Task: estimate the r²SCAN result for Ba5Ga5Bi in P-6m2.
Answer: calculated band gap 0.00 eV

Task: estimate the GGA-PBE result for Be1 Ca1 H1 Sb1 in #156.
Answer: calculated band gap 1.34 eV

Task: estimate the r²SCAN result for Ba2MgRhSn2 in P4/nmm.
Answer: calculated band gap 0.00 eV

Q: What does r2SCAN+rVV10 give for SbO2F in C2/m?
A: The calculated band gap is 1.36 eV.

Q: What does r2SCAN+rVV10 give for Po1 Te2 in #164?
A: The calculated band gap is 0.49 eV.

Task: estimate the r²SCAN result for Cu1 Sb1 Sr1 in #194.
Answer: calculated band gap 0.07 eV

Q: What does GW (G0W0 from r2SCAN) give for Ge(SeO3)2 in Pa-3?
A: The calculated band gap is 5.96 eV.
In the lab, Ge(SeO3)2 (P21/c) shows a band gap of 5.27 eV (powder, optical diffuse reflectance).

Q: What does r2SCANh give for As2 Ba2 Zn1 in #72?
A: The calculated band gap is 1.37 eV.